Within r2SCAN+rVV10, NiPdSi₂ in Pmc2₁, No. 26 is found to have a volume of 13 Å³/atom.

Within r2SCAN+rVV10, MgAlBO4 in Pnma is found to have a volume of 9 Å³/atom. When MgAlBO4 (Pnma) is measured, the volume is 8.66 Å³/atom (diffraction).

Within r2SCANh, CdCu₂S₃SeSi in Cm, No. 8 is found to have a volume of 20 Å³/atom.

Within DFT (r2SCAN), CoNi₃Si₈ in Pm-3m, No. 221 is found to have a volume of 13 Å³/atom.

Within hybrid DFT (HSE06), Ga₂Se₆Zn₃ in Cm, No. 8 is found to have a volume of 24 Å³/atom.

Within r2SCAN+rVV10, Mg₅S₄Se in I4/mmm, No. 139 is found to have a volume of 18 Å³/atom.

Al₂O₁₅Ti₇ in C2/m, No. 12 was studied in DFT (r2SCAN), where its volume equals 10 Å³/atom. As measured, Al2O15Ti7 (C2/m) has a volume of 10.13 Å³/atom (diffraction).

Ag2ZnSiS4 in I-4 was studied in DFT (r2SCAN), where its volume equals 21 Å³/atom.